AgSO3 in C2/m, keeping the AgSeO3 lattice
functional: PBEsol+D3(BJ)
computed bandgap: 0.00 eV

SrCa3Ir2Ag2N2 in Pmna
functional: r2SCAN+SOC
V/N: 20.0 Å^3/atom

HfZrZn12In2 in I4/mmm
functional: MACE-MPA-0 (machine-learned potential)
C11: 130.0 GPa
C12: 45.59 GPa
C13: 50.55 GPa
C33: 78.19 GPa
C44: -10.25 GPa

C7H6FN3O4S2 in P1, biaxially strained by +1.2% in the (001) plane
functional: rVV10
remark: doubtful
CBM effective mass: 6.22 m₀

C6Cl2N2S4 in P21/c, at a pressure of 2 GPa
functional: r2SCAN+D3(BJ)
maximum distance from Cl to its first-shell neighbors: 1.708 Å
relative change in volume ΔV/V0: -9.876 %

AgCo4 in I4/m
functional: GGA-PBEsol
V/N: 11.6 Å^3/atom

Mn4GeTe5 in R-3m
functional: r²SCAN
remark: not the ground state
formation energy: -0.40 eV atom⁻¹

Heusler-type Mn3Si, -1% strain applied along the [111] axis
functional: v2-sregTM
net spin moment: 0.75 μB per atom

ZnRh7 in Fm-3m
functional: GGA-PBEsol
remark: without LO-TO splitting
top zone-centre optical mode: 264 cm⁻¹

gamma-Ti3O5, -1.2% strain applied along the [100] axis
functional: r²SCAN
V/N: 10.6 Å^3/atom
measured: unstrained Ti3O5 (C2/c): volume 10.68 Å³/atom (300 K, diffraction)

PbCdSe2 in Amm2
functional: LDA
remark: doubtful: it includes the strain energy of another functional's geometry
formation energy: -0.33 eV atom⁻¹

Cu2ZnGeTe4 in I-4
functional: optPBE-vdW
formation energy: -0.18 eV atom⁻¹